Simulation summary

w-boron nitride (P63mc) (+2.25% [1-100]/[11-20] shear strain) was studied in DFT-PBEsol, where its energy relative to the unstrained cell equals 3.768 meV/atom and its shear stress equals 9.104 GPa.
ordered Ge0.5Si0.5O2 (P3) (P3-type order, 50% pairs of dissimilar atoms) was studied in SevenNet-0 (machine-learned potential), where its energy relative to the P321 order equals 4.277 meV/atom.
PbSnSbCl (R3m) (+2% biaxial strain in the (0001) plane) was studied in DFT-PBEsol, where its lattice constant a equals 4.549 Å, its lattice constant c equals 20.06 Å, its density equals 6.693 g/cm³, its mean distance to the nearest neighbour equals 3.065 Å, its shortest distance from Cl to its first shell of neighbours equals 3.101 Å and its longest distance from Cl to its first shell of neighbours equals 3.185 Å.
Within DFT-PBE, Mg4S2SeTe (P3m1) is found to have an electron effective mass of 0.23 m_e.
ordered Hf0.25Ti0.75Si2 (C222) (-1% (001) biaxial strain) was studied in DFT (LDA), where its density of states within about 0.4 eV of the Fermi level equals 0.327 states/eV per atom, its energy relative to the unstrained cell equals 3.764 meV/atom and its mean in-plane stress, positive in tension equals -4.021 GPa.
SiZrO4 (P-4m2) was studied in DFT-PBE, where its computed smallest direct gap equals 2.358 eV.
palladium (under uniaxial strain of +1% in the [111] direction) was studied in DFT-PBEsol, where its volume equals 15 Å³/atom. In experiments on unstrained Pd (Fm-3m), the volume is 14.71 Å³/atom (diffraction).
Within DFT (LDA), ordered Sn0.25Si0.75 (R3m) (+3% (0001) biaxial strain) is found to have an energy relative to the unstrained cell of 20.58 meV/atom and a mean in-plane stress, positive in tension of 4.546 GPa.